crystal	symmetry	system	theory	remark	result	measured
ZnCoFe4O8	F-43m	-	r2SCAN+U	-	shear modulus 74 GPa; Young's modulus 195 GPa	Co0.5Zn0.5Fe2O4 (alloy, Fd-3m): Young's modulus = 164 GPa (polycrystal, sintered, measured density 5.19 g/cm3)
Mo1 O6 Sr3	R-3, #148	Sb-for-Mo substitution (Sb_Mo)	r2SCAN, against HSE06's band edges	-	defect's acceptor level, above the valence-band top 1.33 eV; defect's deepest level, from the nearer band edge 1.33 eV	-
Ba2PCl	R-3m	-	r2SCAN	-	volume 35.6 Å³/atom	volume = 35.15 Å³/atom (diffraction)
Nb1 Ta6	R-3, #148	-	r2SCAN+rVV10	-	bulk modulus 202 GPa	-
Pb1 S2 Sn1	Pmn21, #31	-	HSE06+D3	-	theoretical band gap 1.43 eV	Pb1 S2 Sn1 (Pnma): optical gap = 1.05 eV
Bi1 Ge3 Te6	P-1, #2	(001)-oriented surface	r2SCAN+rVV10	-	surface energy 0.16 J/m2	-
As1 Sn1 Te3	R3m, #160	-	r2SCAN	-	net moment 0.00 μB/atom	-
silver thioarsenate (Ag3AsS4)	Pmn21, #31	-	r2SCAN+rVV10	-	net moment 0.00 μB/atom	-
Ba2 Na1 O1	Cmme, #67	-	r2SCAN	-	density 2.87 g/cm³; energy above competing phases -32 meV/atom; cohesive energy 3.42 eV/atom; states at Fermi level 0.50 per eV per atom	-
N3 Sc4 Zn1	P63/mmc, #194	neutral Zn vacancy (V_Zn), Zn-rich	r2SCAN	-	defect formation energy 1.25 eV	-
Ir1 Zn3	Pm-3m, #221	(221)-oriented surface	r2SCAN	-	surface energy 1.21 J/m2	-
Al1 Ca3 O12 Sc1 Si3	Ia-3, #206	-	r2SCAN+U	-	density 3.56 g/cm³; energy above competing phases 11 meV/atom	-
B1 Bi1 Ni2 O10 P2	P21/m, #11	-	r2SCAN+U	-	shear modulus 65 GPa; Young's modulus 166 GPa	-
Cl4 Rb2 Se1	P4/mmm, #123	-	r2SCAN	-	electronic permittivity by r2SCAN 2.74	-
orthorhombic BiSbSe3	-	-	r2SCAN+D4	-	exfoliation energy 18.6 meV/Å²	-
Cs1 Lu1 Se3 Zn1	Cmcm, #63	(130)-oriented surface	r2SCAN+rVV10	-	surface energy 0.44 J/m2	-
Al1 Ta3	Pm-3n, #223	(211)-oriented surface	r2SCAN	on (211), with the saddle 0.72 eV below the gas	barrier to splitting gaseous NH3 in r2SCAN 0.00 eV	-
B2 Nb2 Ru1	P4/mnc, #128	(101)-oriented surface	r2SCAN	-	surface energy 2.72 J/m2	-
Ca1 Ga3 La1 O1 S6	Cmm2, #35	-	derived from HSE06, and from the study of self-trapping (r2SCAN, with the carrier's self-interaction removed), with any spin-orbit correction	-	theoretical band gap, with any spin-orbit shift, less the depth of the self-trapped hole's level 2.82 eV	-
Ag3 Sb1 Te3	R-3, #148	-	r2SCAN+rVV10	-	bulk modulus 40 GPa	-
Nb3 S6 Ti1	P6322, #182	(0001)-oriented surface	RPBE	-	adsorption energy of CO by RPBE -1.36 eV	-
O9 Te4	R-3, #148	-	r2SCAN+rVV10	-	exfoliation energy 31.7 meV/Å²	-
dysprosium disulfide (DyS2)	P4/nmm, #129	-	r2SCAN	-	density 6.40 g/cm³; energy above competing phases 79 meV/atom; states at Fermi level 0.13 per eV per atom	DyS2 (tetragonal): density = 6.48 g/cm³
half-Heusler ZrIrAs	-	-	DD-r2SCANH with spin-orbit coupling	-	excess of the least direct gap over the band gap by DD-r2SCANH 0.00 eV	-